First-principles data

HgCd₄Te₅ in R3m was studied in r2SCAN+rVV10, where its calculated energy gap equals 0.62 eV. In experiments on HgCd4Te5 (alloy, F-43m), the band gap is 1.05 eV (300 K, optical transmission).
Hole carriers in K₄PdP₂S₈ in P1̄ was studied in r2SCAN+SOC, where its highest power factor normalised by the relaxation time at 300 K equals 6.7 ×10¹⁰ W/(m K² s), its highest power factor normalised by the relaxation time at 600 K equals 7.9 ×10¹⁰ W/(m K² s) and its highest power factor normalised by the relaxation time at 900 K equals 8.0 ×10¹⁰ W/(m K² s).
Within r2SCAN+U, FePO4 in Cmcm (at 600 K) is found to have a grain-interior phonon thermal conductivity parallel to a at 100 nm grain size of 4.3 W m⁻¹ K⁻¹, an intragranular κ_lat along the b axis (grain size 100 nm) of 3.3 W m⁻¹ K⁻¹ and a κ_L along c in a single 100 nm grain of 3.1 W m⁻¹ K⁻¹.
Within r2SCAN meta-GGA, Cu₂HgGeSeS₃ in Cm is found to have a linear strain along a (%) per 1% increase in volume of 0.30, a Δb/b (%) per 1% ΔV/V of 0.33 and a linear strain along c (%) per 1% increase in volume of 0.34.